DFT results

Formula  Space group  Case  Functional  Volume [Å³/atom]  observed
CaBi2  Cmcm  -  DFT (PBE)  32  volume = 30.82 Å³/atom (diffraction)
MgHfSi2O7  C2  under uniaxial strain of +1.5% in the [010] direction  MACE-MPA-0 (machine-learned potential)  12  -
IrCuF8  Imm2  under uniaxial strain of -2.25% in the [100] direction  PET-OMat-S+D3(BJ) (machine-learned potential)  13  -
PbCdSSe  R3m  -  DFT (PBEsol)  24  -
InTaO2  R-3m  -  PET-OMAD-S (machine-learned potential)  16  -
CdCuO2  P3m1  -  DFT (PBEsol)  14  -
WMoS4  P-6m2  (0001) biaxial strain, ε = +1%  PBE+D3(BJ)  18  -
PtSi  F-43m  at p = 12 GPa  r2SCAN meta-GGA  18  PtSi (Pnma) at ambient pressure: volume = 14.79 Å³/atom (diffraction)
Mg3ZnO4  P3m1  (11-20) biaxial strain, ε = -1.5%  DFT (PBEsol)  12  -
WRuO4  Cmmm  at p = 8 GPa  DFT (PBEsol)  10  -
InGaN2  R3m  (0001) biaxial strain, ε = -3.6%  PET-MAD-S 1.6 (machine-learned potential)  13  -
LuScAl2O6  P4/mmm  at 6 GPa  PET-OMat-S (machine-learned potential)  10  -
Ta2O5  Cmmm  (100) biaxial strain, ε = -1%  RPBE  14  unstrained Ta2O5 (Pmmm): volume = 12.73 Å³/atom (diffraction)
La2Sb2TeSe  P2_1/m  at p = 3 GPa  DFT (PBEsol)  27  -
TaAlW5Mo  R3m  -  r2SCAN meta-GGA  16  -
GaSe  C2/m  -  PET-MAD-S 1.6+D3(BJ) (machine-learned potential)  25  GaSe (P63/mmc): volume = 24.24 Å³/atom (diffraction)